Simulation summary

We ran DFT (LDA) on AgP2BiS6 (P-1) and found that its computed widest gap near the Fermi level is 0.911 eV and its computed gap between filled and empty levels is 0.911 eV. Experiment gives it a band gap of 1.7 eV (powder, 295 K, diffuse reflectance).
When a neutral O vacancy (site 3 of 3) in MgY2ZrO6 (P21/c) (40-atom cell) is calculated with DFT-HSE06, the computed widest gap near the Fermi level is 3.749 eV and the computed gap between filled and empty levels is 2.179 eV.
We ran DFT-HSE06 on ordered CdS0.6Se0.4 (Immm) and found that its computed widest gap near the Fermi level is 0.625 eV and its computed gap between filled and empty levels is 0.625 eV.
When Ba substituting for K (9-fold site) in K2HZnSbS4 (P-1) (1 in 8) is calculated with PBEsol+D3, the computed widest gap near the Fermi level is 1.794 eV and the computed gap between filled and empty levels is 0.000 eV.